{"compound": "CuFeV4O12", "space_group": "P-1", "method": "LDA", "elastic Debye temperature [K]": 376.3}
{"compound": "Nb3WO8", "space_group": "Immm", "system": "at p = 20 GPa", "method": "PBEsol", "volume [Å³ per atom]": 11}
{"compound": "MoO2", "space_group": "I4_1/amd", "method": "SevenNet-0 (machine-learned potential)", "remark": "doubtful: it includes the strain energy of another functional's geometry", "energy relative to the Fd-3m structure [meV/atom]": -358.7}
{"compound": "CuPt-ordered InP0.5As0.5", "method": "PBE+D3(BJ)", "volume [Å³ per atom]": 27}
{"compound": "In2AlAs3", "space_group": "Pm", "method": "MACE-MPA-0 (machine-learned potential)", "formation energy [eV per atom]": -0.3}
{"compound": "Ti4CN3", "space_group": "C2/m", "system": "under biaxial strain of +2% in the (010) plane", "method": "MACE-MPA-0 (machine-learned potential)", "energy relative to the unstrained cell [meV/atom]": 13.05, "mean in-plane stress, positive in tension [GPa]": 10.45}
{"compound": "NaO", "space_group": "Immm", "method": "PBE", "remark": "without LO-TO splitting", "highest zone-center phonon [cm⁻¹]": 820, "lab value": "NaO (P-62m): highest zone-centre phonon 794 cm⁻¹ (powder, Raman)"}
{"compound": "ordered Zr0.5Ti0.5O2", "space_group": "Pmn2_1", "system": "under biaxial strain of -1.5% in the (001) plane", "method": "rigid-ion Morse (force field)", "energy relative to the unstrained cell [meV/atom]": 5.774, "mean in-plane stress, positive in tension [GPa]": -5.352}
{"compound": "YAlN2", "space_group": "P3m1", "method": "PBE", "elastic constant C33 [GPa]": 206.3, "elastic constant C44 [GPa]": 34.45, "Poisson's ratio (Hill average)": 0.352, "longitudinal speed of sound in a polycrystal [km/s]": 6.727, "transverse speed of sound in a polycrystal [km/s]": 3.212, "elastic Debye temperature [K]": 441.6}
{"compound": "Ag3NbSe4", "space_group": "P-42m", "method": "PET-OMAD-S (machine-learned potential)", "energy relative to the P-43m order [meV/atom]": 75.19}
{"compound": "InTe", "space_group": "R3m", "method": "LDA", "energy relative to the P63/mmc structure [meV/atom]": -2.85}
{"compound": "TiMoN2", "space_group": "P-6m2", "system": "(0001) plane strained biaxially by +1.6%, remaining dimensions unchanged", "method": "PBEsol", "density of states within about 0.2 eV of the Fermi level [states/eV per atom]": 0.367, "mean Fermi velocity [10⁵ m/s]": 1.993, "energy relative to the unstrained cell [meV/atom]": 11.96, "mean in-plane stress, positive in tension [GPa]": 12.17}
{"compound": "MgHg4S5", "space_group": "I-4", "method": "PBEsol", "formation energy [eV per atom]": -0.4}
{"compound": "InTlBi2", "space_group": "P3m1", "method": "PBE", "remark": "doubtful", "density of states within about 0.2 eV of the Fermi level [states/eV per atom]": 0.116}
{"compound": "La3Ni8B6", "space_group": "Fmmm", "method": "PBE", "volume [Å³ per atom]": 12}
{"compound": "K2AgTaS4", "space_group": "Fddd", "method": "PBEsol", "formation energy [eV per atom]": -1.1}
{"compound": "K4ZnP2", "space_group": "C222_1", "method": "LDA", "computed band gap [eV]": 1.3}
{"compound": "LuCoMnO4", "space_group": "R3m", "method": "r²SCAN", "remark": "doubtful", "density of states within about 0.2 eV of the Fermi level [states/eV per atom]": 0.043, "spin polarisation near the Fermi level [%]": 99.98}
{"compound": "ordered HgBr0.5I0.5", "space_group": "I4mm", "system": "under biaxial strain of +1% in the (110) plane", "method": "PBEsol", "remark": "without LO-TO splitting", "highest zone-center phonon [cm⁻¹]": 190}
{"compound": "Ga3N2As", "space_group": "P3m1", "system": "+0.5% biaxial strain in the (0001) plane", "method": "r²SCAN", "lattice constant a [Å]": 3.456, "lattice constant c [Å]": 8.632, "density [g/cm³]": 5.804, "mean distance to the nearest neighbour [Å]": 2.031, "shortest distance from N to its first shell of neighbours [Å]": 1.946, "longest distance from N to its first shell of neighbours [Å]": 2.073}
{"compound": "HfZrSi4", "space_group": "P2/c", "method": "PBE", "density of states within about 0.4 eV of the Fermi level [states/eV per atom]": 0.333}
{"compound": "K2LiVS4", "space_group": "Fddd", "system": "under biaxial strain of -2% in the (001) plane", "method": "PBEsol", "lattice constant a [Å]": 5.648, "lattice constant b [Å]": 12.34, "lattice constant c [Å]": 22.25, "density [g/cm³]": 2.265, "mean distance to the nearest neighbour [Å]": 2.448, "shortest distance from V to its first shell of neighbours [Å]": 2.146}
{"compound": "Sc2GaAlO6", "space_group": "R3", "system": "shear strain of +1.5% between the [0001] and [1-100] directions", "method": "PBEsol", "remark": "doubtful", "electron effective mass [electron masses]": 2.38}
{"compound": "V2InC", "space_group": "P63/mmc", "system": "-3% biaxial strain in the (0001) plane", "method": "PBEsol", "volume [Å³ per atom]": 12}
{"compound": "Cs2PbO3", "space_group": "Cmc2_1", "system": "at p = 4 GPa", "method": "HSE06@PBE", "computed smallest direct gap [eV]": 3.252}
{"compound": "TaWAl10", "space_group": "P312", "system": "-2.4% axial strain in the [11-20] direction", "method": "r²SCAN", "lattice constant c [Å]": 8.937, "density [g/cm³]": 5.751, "mean distance to the nearest neighbour [Å]": 2.746, "shortest distance from Al to its first shell of neighbours [Å]": 2.733, "longest distance from Al to its first shell of neighbours [Å]": 2.877, "mean transverse strain [%]": 0.568}
{"compound": "Cr2OSeI2", "space_group": "Pmm2", "method": "LDA", "remark": "doubtful: it includes the strain energy of another functional's geometry", "formation energy [eV per atom]": -0.7}
{"compound": "NbTaS2Se2", "space_group": "P3m1", "system": "(0001) plane strained biaxially by +3%, remaining dimensions unchanged", "method": "PBE", "density of states within about 0.2 eV of the Fermi level [states/eV per atom]": 0.870}
{"compound": "TaNbW2As8", "space_group": "Cm", "method": "PET-MAD-S 1.6 (machine-learned potential)", "formation energy [eV per atom]": -0.3}
{"compound": "Ta4S3Se5", "space_group": "Pm", "method": "PBE+D3(BJ)", "computed band gap [eV]": 0.0}
{"compound": "WSiAs", "space_group": "P4/nmm", "method": "PBE", "density of states within about 0.2 eV of the Fermi level [states/eV per atom]": 0.516, "shear modulus (Hill average) [GPa]": 79.41, "Young's modulus (Hill average) [GPa]": 205.6, "elastic constant C11 [GPa]": 226.8, "elastic constant C12 [GPa]": 146.2, "elastic constant C13 [GPa]": 121.3}
{"compound": "LaScO3", "space_group": "P3m1", "method": "revTPSS", "remark": "doubtful: it includes the strain energy of another functional's geometry", "formation energy [eV per atom]": -3.4}